DFT results

[PBE+D3(BJ)] monoclinic VScAs3I3 (Pm), +2.4% biaxial strain in the (001) plane: magnetic moment = 0.27 Bohr magnetons per atom
[DFT (PBEsol)] orthorhombic NbHf3O8 (Amm2): d_max from Hf to its first coordination shell = 2.379 Å
[SCAN] Rb4PtPdF12 (R-3m), -2.4% biaxial strain in the (0001) plane: theoretical minimum vertical band gap = 2.047 eV
[DFT (PBEsol)] monoclinic MnGeSb2TeSe4 (Cm): magnetic moment = 0.55 Bohr magnetons per atom
[PBE+U] trigonal VHgAg5O6 (P-31c): highest spin moment of any atom = 0.000 Bohr magnetons
[MACE-MPA-0 (machine-learned potential)] tetragonal MnLa2N2Cl2 (I4/mmm) (remark: doubtful: it relaxed to a cell whose proportions differ from the given one's by over 8%): lowest q = 0 optical phonon frequency ν_opt (minus sign if imaginary) = 78.31 cm-1
[GLLB-SC] PbFCl-type BaFCl: hole effective mass (harmonic mean over directions) = 1.804 mₑ
[EDIP (force field)] 3C-SiC (F-43m), -1% biaxial strain in the (001) plane (remark: without LO-TO splitting): maximum zone-center phonon frequency (no LO-TO splitting) = 1107 cm-1; vs lab value: unstrained SiC (3C (zinc blende), F-43m): highest zone-centre phonon = 797.5 cm⁻¹ (292 K, FTIR reflectance)
[r2SCAN+rVV10] tetragonal CdBe3O4 (I-42m), on the lattice of Be3ZnO4: bulk modulus = 269 GPa
[HSE06 hybrid DFT] tetragonal TiZrPb2O6 (P4/mmm), at 7.5 GPa: theoretical band gap = 2.82 eV
[DFT-LDA] cubic FeBaO3, spins ferromagnetic: ΔHf = -2.30 eV per atom
[DFT-LDA] monoclinic PdPt3Ge2Si2 (Pm), +0.75% biaxial strain in the (010) plane: cell volume per atom = 15.4 Å³ per atom